First-principles data

compound, space group, system, theory, remark, highest-frequency Γ mode without LO–TO splitting [cm-1], experimental value
Fr2NaGaCl5F, I4mm, +3.6% shear strain between [110] and [001], GGA-PBEsol, without LO-TO splitting, 439, -
Y2H2SeS3, Pm, -, r2SCAN+D3(BJ), doubtful: the cell may not be fully relaxed; without LO-TO splitting, 2642, -
Sc3YO8, Cm, (010) plane strained biaxially by +1.6%, r2SCAN meta-GGA, without LO-TO splitting, 939, -
AlZnNb4N2, P-6m2, -, PET-OMat-S (machine-learned potential), doubtful: it relaxed to a cell whose proportions differ from the given one's by over 8%; without LO-TO splitting, 511, -
OsTi2, P-3m1, -, HSE06 hybrid DFT, without LO-TO splitting, 336, -
IrPb2O3, Immm, -, SevenNet-0 (machine-learned potential), without LO-TO splitting, 518, -
Zn2CuAl3, P-3m1, -, MACE-MPA-0 (machine-learned potential), without LO-TO splitting, 236, -
Cs6OS2, P-3m1, -, r2SCAN+D3(BJ), without LO-TO splitting, 248, -
TeSe3O12, P2, sheared by +1.5% between the [001] and [010] axes, GGA-PBEsol, without LO-TO splitting, 733, -
W5Nb4, C2/m, -, GGA-PBEsol, without LO-TO splitting, 261, -
SnGaKSeS3, P1, -, HSEsol, without LO-TO splitting, 379, -
Zn2MgSb2, P-3m1, -, SevenNet-l3i5 (machine-learned potential), without LO-TO splitting, 138, -
Sb2Se5, C2/c, -, GGA-PBEsol, without LO-TO splitting, 219, -
Pb2CdSe3, P-3m1, same cell size and shape as MgPb2Se3, GGA-PBEsol, without LO-TO splitting, 158, -
GaIrO4, I41md, -, HSE06 hybrid DFT, without LO-TO splitting, 777, -
ZrSn3Te8, R-3m, -, HSE06+D3(BJ), without LO-TO splitting, 211, -
CaLaCuGa, F-43m, -, HSEsol, without LO-TO splitting, 182, -
Tl2SnCd2Te4, C2/m, on the lattice of Tl2SnZn2Te4, r2SCAN meta-GGA, without LO-TO splitting, 158, -
LiI, P63/mmc, -, r2SCAN meta-GGA, without LO-TO splitting, 266, "LiI (Fm-3m): highest zone-centre phonon = 144 cm⁻¹ (film, far-infrared transmission)"
SnPb4Se2Te3, R3m, -, r2SCAN meta-GGA, without LO-TO splitting, 139, -
CrV3Zr2, R-3m, -, r2SCAN meta-GGA, without LO-TO splitting, 260, -
Mg2Hg2S3Se, R3m, "-3% biaxial strain in the (11-20) plane, other dimensions held", MACE-MPA-0 (machine-learned potential), without LO-TO splitting, 359, -
PtRh2Sc, P4/mmm, -, BEEF-vdW, without LO-TO splitting, 226, -
TaSc2C2, C2/c, -, MACE-MPA-0 (machine-learned potential), without LO-TO splitting, 646, -